1. tetragonal La₂Pd₄As₃Sb (space group P-4m2): r2SCAN+SOC atomic volume 20.5 Å^3/atom
2. K2NiF4-type Ca2GeO4 (space group I4/mmm), -0.75% biaxial strain in the (001) plane: HSE06 hybrid DFT atomic volume 11.6 Å^3/atom; vs observed: unstrained Ca2GeO4 (Pnma): volume 14.46 Å³/atom (295 K, diffraction)
3. cubic Li₂RhGa (space group F-43m), (001) biaxial strain, ε = -2.4%: DFT (PBEsol) atomic volume 12.9 Å^3/atom; vs observed: unstrained Li2RhGa (F-43m): volume 13.72 Å³/atom (diffraction)
4. orthorhombic SrV₂O₄ (space group Cmcm): DFT (PBEsol) atomic volume 10.9 Å^3/atom
5. tetragonal Ba₂Mg₄AlSn₃ (space group P-4m2): DFT (PBEsol) atomic volume 27.7 Å^3/atom
6. MgSc2Co (space group P4/mmm): DFT (PBEsol) atomic volume 19.0 Å^3/atom
7. hcp V (space group P6₃/mmc): PET-OMat-S (machine-learned potential) atomic volume 13.9 Å^3/atom; vs observed: V (Im-3m): volume 13.89 Å³/atom (diffraction)
8. monoclinic Mn₅B₂ (space group C2/c): DFT (PBEsol) atomic volume 9.1 Å^3/atom
9. trigonal PbSi₄C (space group P3m1): BEEF-vdW atomic volume 19.2 Å^3/atom
10. tetragonal CO₂ (space group P4₂/mnm), P41212 before optimization: DFT-LDA atomic volume 12.2 Å^3/atom; vs observed: CO2 (Pa-3): volume 14.82 Å³/atom (150 K, diffraction)
11. rhombohedral Cd₅SSeTe₃ (space group R3m): Stillinger-Weber (force field) atomic volume 30.7 Å^3/atom
12. monoclinic Pt₃AgRh₄ (space group P2/m): PET-OMat-S (machine-learned potential) atomic volume 15.0 Å^3/atom